Cs2ZnAlAs2Br (I-4m2)
functional: HSE06
calculated smallest direct gap: 1.16 eV

AgNiAuO4 (P2/m)
functional: HSE06
calculated smallest direct gap: 1.18 eV

AgInGeSe4 (I-4)
functional: r2SCAN+rVV10
calculated smallest direct gap: 1.36 eV

Sc2PdB3C3Bi (R3)
functional: HSE06
calculated smallest direct gap: 0.51 eV

Cu3AgP8 (Pc)
functional: HSE06
calculated smallest direct gap: 1.56 eV

Ta2VO6 (P42/mnm)
functional: r2SCAN+U
calculated smallest direct gap: 0.87 eV

CaLaTiWO6 (Pc)
functional: r2SCAN+U
calculated smallest direct gap: 1.62 eV
calculated electronic band gap Eg with SOC included: 1.34 eV

BaAl4SnTe8 (C2)
functional: HSE06
calculated smallest direct gap: 2.47 eV
calculated electronic band gap Eg with SOC included: 1.97 eV

SeOClF (Pca21)
functional: HSE06
calculated smallest direct gap: 4.98 eV
calculated electronic band gap Eg with SOC included: 4.85 eV

ZnGa4P4S (Imm2)
functional: HSE06
calculated smallest direct gap: 2.54 eV

zinc-blende MgSe (F-43m)
functional: HSE06
calculated smallest direct gap: 3.60 eV
calculated electronic band gap Eg with SOC included: 3.46 eV
ρ: 3.24 g/cc
E_hull (compound itself excluded from the hull): 6 meV atom⁻¹
observed: band gap 4.0 eV (zincblende), band gap 4.05 eV (zinc blende, 300 K); MgSe (phase not stated): density 4.21 g/cm³

NaBiS2 (C2/c)
functional: r2SCAN
calculated smallest direct gap: 1.25 eV
observed: NaBiS2 (alloy, Fm-3m): band gap 1.4 eV (nanostructure, optical absorption)

Bi4Au2O9 (P-421c)
functional: r2SCAN
calculated smallest direct gap: 1.63 eV

LaNiAsO6 (P-6c2)
functional: HSE06
calculated smallest direct gap: 3.22 eV

α-GeSe (Pnma)
functional: HSE06
calculated smallest direct gap: 0.33 eV
observed: smallest direct gap 1.15 eV (single crystal, room-temperature absorption)

LaSiAs2P (P21)
functional: r2SCAN0
calculated smallest direct gap: 1.61 eV
ρ: 4.94 g/cc
E_hull (compound itself excluded from the hull): -36 meV atom⁻¹